Computed values

We ran r2SCAN on ordered Sn₀.₅Ge₀.₅O₂ (space group I4₁md) (+3% biaxial strain in the (001) plane) and found that its hole effective mass (harmonic mean over directions) is 1.503 mₑ.
When ordered InP₀.₈As₀.₂ (space group R3m) is calculated with PBE, the mass per unit volume is 4.744 g/cm^3, the mean NN distance is 2.588 Å, the length of lattice vector a is 4.245 Å, the unit cell dimension c is 52.00 Å and the average distance from the In site to its 4 nearest neighbors is 2.600 Å.
When orthorhombic MnP is calculated with PBE, the volume is 11.9 Å^3/atom. Experimentally, MnP (Pnma) has a volume of 12.34 Å³/atom (diffraction).
When HfNbTiN₃ (space group P3m1) is calculated with SCAN (remark: doubtful: it includes the strain energy of another functional's geometry), the E_f is -1.65 eV/atom.
We ran PBEsol on Rb2NaBiF6 (space group P4/mmm) and found that its E_f is -2.57 eV/atom.
We ran SevenNet-0 (machine-learned potential) on 10H-ZnS (space group P6₃mc) (+3% biaxial strain in the (10-10) plane) and found that its strain energy per atom is 13.64 meV/atom and its mean in-plane stress (negative in compression) is 3.510 GPa.
We ran GLLB-SC on ordered Hf₀.₇₅Zr₀.₂₅O₂ (space group Cmmm) and found that its calculated E_gap is 6.36 eV.
When TaVSe₅ (space group I4mm) is calculated with PBEsol, the net spin moment is 0.02 μB per atom.
When fluorite CdF2 (space group Fm-3m) is calculated with PBE, the lowest Γ-point phonon frequency excluding acoustic modes (imaginary reported as negative) is 193.1 1/cm, the mean electronic dielectric constant ε∞ is 2.860, the long-wavelength index of refraction (isotropic average) is 1.691 and the birefringence (ne − no) is 0.000. As measured, it has an electronic permittivity of 2.4 (fluorite, 80 K) and a refractive index of 1.56 (C1 (fluorite), at 589 nm).
When AgBiNF (space group P3m1) is calculated with rev-vdW-DF2, the E_f is -0.23 eV/atom.
We ran r2SCAN on hexagonal CdS and found that its hole effective mass (harmonic mean over directions) is 0.407 mₑ. When CdS (P63mc) is measured, the hole mass is 0.8 m_e (density-of-states).
When ordered In₀.₅Al₀.₅P₀.₅As₀.₅ (space group Pmm2) is calculated with r2SCAN, the volume is 24.2 Å^3/atom.
We ran rSCAN on InGaAlN₃ (space group P3m1) and found that its hole effective mass (harmonic mean over directions) is 0.608 mₑ.
We ran PET-OMat-S (machine-learned potential) on Al₃PAs₂ (space group I4̄m2) and found that its G_VRH is 41.59 GPa, its Hill Young's modulus EH is 104.6 GPa, its elastic modulus C11 is 135.4 GPa, its elastic modulus C12 is 27.74 GPa, its elastic modulus C13 is 52.83 GPa and its elastic modulus C33 is 109.7 GPa.
We ran PBEsol on C2Si (space group P3m1) and found that its calculated minimum direct energy gap is 2.888 eV.
We ran PBEsol on CuV2S4 (space group Fd-3m) and found that its net spin moment is 0.39 μB per atom.
When NiPS₃ (space group C2/m) (+1% biaxial strain in the (001) plane, other dimensions held) is calculated with LDA (remark: doubtful: the gap is so narrow that the bands may be inverted), the electron effective mass m* is 1.21 mₑ.
We ran CHGNet 0.3.0 (machine-learned potential) on TiTaO4 (space group R-3m) and found that its volume is 10.0 Å^3/atom.
We ran PBEsol on MnCoNi2 (space group Pmmm) (-2.4% uniaxial strain along [100]) and found that its maximum distance from Ni to its first-shell neighbors is 2.517 Å and its strain averaged over the two transverse directions is 0.564 %.
When AlTaO4 (space group Pbcn) (+0.5% biaxial strain in the (001) plane) is calculated with PBEsol, the volume is 10.1 Å^3/atom. As measured, unstrained AlTaO4 (Pbcn) has a volume of 10.06 Å³/atom (diffraction).
When MgPd₃ (space group Cmmm) is calculated with PBE, the mass per unit volume is 9.144 g/cm^3, the mean NN distance is 2.764 Å, the length of lattice vector a is 5.728 Å, the b-axis lattice constant is 7.405 Å, the unit cell dimension c is 2.942 Å and the average distance from the Pd site to its 12 nearest neighbors is 2.810 Å.
When ordered Hf₀.₂₅Zr₀.₅Ti₀.₂₅O₂ (space group Pmm2) (at 6 GPa) is calculated with LDA, the volume is 10.0 Å^3/atom.
When Mo4SSe7 (space group P3m1) (-3.6% biaxial strain in the (0001) plane, other dimensions held) is calculated with HSE06@PBE, the calculated minimum direct energy gap is 1.796 eV.
We ran MACE-MPA-0 (machine-learned potential) on NaSb (space group P4/mmm) (on the lattice of NaPb) and found that its G_VRH is 11.78 GPa, its Hill Young's modulus EH is 29.80 GPa, its elastic modulus C11 is 44.10 GPa, its elastic modulus C12 is 9.66 GPa, its elastic modulus C13 is 7.98 GPa and its elastic modulus C33 is 51.31 GPa.
We ran MS2 on WMo3N4 (space group P-6m2) and found that its volume is 10.0 Å^3/atom.
We ran MACE-MPA-0 (machine-learned potential) on Hf₃Ti₃NiAl₂ (space group Amm2) and found that its E_f is -0.28 eV/atom.
We ran PBE on Be₄ReGa (space group F4̄3m) and found that its E_f is -0.07 eV/atom.
We ran r2SCAN on ordered Hf₀.₁₂₅Ti₀.₈₇₅Si (space group Pm) (-1.6% uniaxial strain along [100]) and found that its length of lattice vector a is 4.947 Å, its b-axis lattice constant is 3.658 Å, its unit cell dimension c is 13.18 Å, its mass per unit volume is 5.139 g/cm^3, its mean NN distance is 2.475 Å and its min. Si–1NN distance is 2.382 Å.
When ordered CaHf₀.₅Zr₀.₅O₃ (space group P4/mmm) is calculated with r2SCAN (remark: doubtful), the hole effective mass (harmonic mean over directions) is 1.307 mₑ.
When Cd4HgZnTe6 (space group Cm) (at 4 GPa) is calculated with Stillinger-Weber (force field), the volume is 30.4 Å^3/atom.
We ran LDA on InB5P6 (space group Cm) and found that its density of states within about 0.4 eV of the Fermi energy is 0.073 states/eV per atom.
When ordered In₀.₅Al₀.₅P₀.₅Sb₀.₅ (space group Pmm2) is calculated with PBEsol, the volume is 27.0 Å^3/atom.